cristobalite-like boron arsenate by PBE → ρ 3.458 g/cm^3, ⟨dNN⟩ 1.519 Å, unit-cell edge length a 4.577 Å, cell length c 6.862 Å, mean distance between the boron site and the 4 closest atoms 1.480 Å; vs expt.: density 3.64 g/cm³ (tetragonal, 298 K), a = 4.467, c = 6.79 Å (tetragonal)
SrTiO3 (space group P63/mmc) by PBEsol → ρ 5.005 g/cm^3, ⟨dNN⟩ 2.074 Å, unit-cell edge length a 5.550 Å, cell length c 13.69 Å, mean distance between the strontium site and the 12 closest atoms 2.800 Å; vs expt.: SrTiO3 (Pm-3m): density 5.13 g/cm³ (specific gravity)
rock-salt BaSe (space group Fm-3m), +1.6% biaxial strain in the (001) plane by PBE → ρ 4.712 g/cm^3, ⟨dNN⟩ 3.318 Å, minimum first-shell distance around Se 3.318 Å, longest Se–X distance (X = first-shell neighbor) 3.389 Å, perpendicular strain ε⊥ along the (001) normal -0.517 %; vs expt.: unstrained BaSe (B1, Fm-3m): density 5.02 g/cm³
Be3HgS3Se (space group #156) by PBE → ρ 4.696 g/cm^3, ⟨dNN⟩ 2.180 Å, unit-cell edge length a 3.646 Å, cell length c 12.37 Å, mean distance between the beryllium site and the 4 closest atoms 2.196 Å
Ni3W4 (space group #42) by PBE → ρ 15.47 g/cm^3, ⟨dNN⟩ 2.537 Å, unit-cell edge length a 3.381 Å, cell length b 4.141 Å, cell length c 27.94 Å, mean distance between the nickel site and the 14 closest atoms 2.761 Å
ε-titanium(II) hydride by PBEsol → ρ 3.968 g/cm^3, ⟨dNN⟩ 1.895 Å, unit-cell edge length a 3.178 Å, cell length c 4.133 Å, mean distance between the titanium site and the 8 closest atoms 1.895 Å; vs expt.: density 3.9 g/cm³ (tetragonal), a = 3.193, c = 4.267 Å (diffraction)
ScAuK2Cl6 (space group #225) by r2SCAN → ρ 3.214 g/cm^3, ⟨dNN⟩ 2.736 Å, unit-cell edge length a 10.33 Å, mean distance between the scandium site and the 6 closest atoms 2.482 Å
PbAl2 (space group #225) by r2SCAN → ρ 5.404 g/cm^3, ⟨dNN⟩ 2.965 Å, unit-cell edge length a 6.847 Å, mean distance between the aluminum site and the 4 closest atoms 2.965 Å
wurtzite gallium monophosphide by PBEsol → ρ 4.163 g/cm^3, ⟨dNN⟩ 2.351 Å, unit-cell edge length a 3.832 Å, cell length c 6.318 Å, mean distance between the phosphorus site and the 4 closest atoms 2.354 Å; vs expt.: GaP (P63mc): a = 3.839, c = 6.34 Å (nanostructure, powder X-ray diffraction); GaP (cubic -43m, F-43m): density 4130 kg/m³
In3P2As (space group #119) by LDA → ρ 5.189 g/cm^3, ⟨dNN⟩ 2.545 Å, unit-cell edge length a 4.173 Å, cell length c 17.69 Å, mean distance between the indium site and the 4 closest atoms 2.555 Å
Pt2GeSi (space group P21) by PBE → ρ 12.06 g/cm^3, ⟨dNN⟩ 2.458 Å, unit-cell edge length a 4.893 Å, cell length b 4.653 Å, cell length c 6.027 Å, ∠(a, c) of the conventional cell 99.87 degrees
ScB2N3 (space group Cmcm) by r²SCAN+rVV10 → ρ 3.271 g/cm^3, ⟨dNN⟩ 1.567 Å, unit-cell edge length a 2.687 Å, cell length b 15.66 Å, cell length c 5.239 Å, mean distance between the scandium site and the 3 closest atoms 2.012 Å